CrNiPt2 (space group P4/mmm, No. 123); r²SCAN; theoretical E_gap 0.00 eV
La2I3Cl3 (space group P-6); HSE06; theoretical E_gap 3.85 eV
AgUBr6 (space group P-31m); HSE06; theoretical E_gap 2.24 eV
Ba2ThS6 (space group P4_2/nmc, No. 137); GW (G₀W₀@r2SCAN); theoretical E_gap 2.94 eV [expt.: band gap = 2.46 eV (optical measurement)]
Sr3CdPtO6 (space group R-3c, No. 167); GW (G₀W₀@r2SCAN); theoretical E_gap 3.99 eV
TlBa2BiS5 (space group Cmc2_1, No. 36); HSE06; theoretical E_gap 1.23 eV
C12H8MnN6O5 (space group P-1, No. 2); HSE06; theoretical E_gap 3.18 eV
Ag3CuI4 (space group I-42m, No. 121); HSE06; theoretical E_gap 2.43 eV
Ra2NH (space group P-3m1, No. 164); HSE06; theoretical E_gap 1.82 eV
BaRhAs2 (space group Cmcm, No. 63); r²SCAN; theoretical E_gap 0.00 eV
ThSnN (space group P4/nmm); HSE06; theoretical E_gap 0.00 eV
MnZr(BO3)2 (space group R-3); GW (G₀W₀@r2SCAN); theoretical E_gap 5.37 eV
PbEuI4 (space group P2/m, No. 10); HSE06; theoretical E_gap 2.69 eV
La7AsS5 (space group Cmcm, No. 63); HSE06; theoretical E_gap 0.00 eV
Rb3Ac2PuS6 (space group C2/m, No. 12); HSE06; theoretical E_gap 3.01 eV
K3HCl2 (space group P-3m1, No. 164); HSE06; theoretical E_gap 4.81 eV